When ordered In₀.₄Ga₀.₆N in R3m, #160 is calculated with r2SCAN, the computed E_gap is 0.5 eV. In the lab, In0.4Ga0.6N (alloy, P63mc) shows a band gap of 2.05 eV (film, optical transmission).
When tetragonal diruthenium trisilicide in P4̄c2, #116 is calculated with HSE06, the computed E_gap is 0.9 eV. Measurements on it find a band gap of 0.44 eV (tetragonal (high-temperature), high-temperature phase, from resistivity, resistivity vs temperature).
When MnFe₂Pt₃Ni₆ in Pmm2, #25 ((100) in-plane biaxial strain of +3.6%, no out-of-plane cell relaxation) is calculated with AM05, the computed E_gap is 0.0 eV.
We ran PBE0 on ordered Ge₀.₇₅Si₀.₂₅ in P3m1, #156 and found that its computed E_gap is 1.3 eV.
When TiCrO₂Cl₂ in Pmm2, #25 is calculated with LDA, the computed E_gap is 0.0 eV.
We ran PBE0@PBE on a sheet of WSeTe and found that its computed E_gap is 2.6 eV.
We ran PBE on ZnIn2S4 in Fd-3m (+1.6% uniaxial strain along [111], other dimensions held) and found that its computed E_gap is 1.5 eV. When unstrained ZnIn2S4 (spinel, Fd-3m) is measured, the band gap is 2.4 eV (80 K, photoluminescence and resonant Raman).
When a sheet of WReS4 (+2% biaxial strain in its plane) is calculated with LDA, the computed E_gap is 0.0 eV.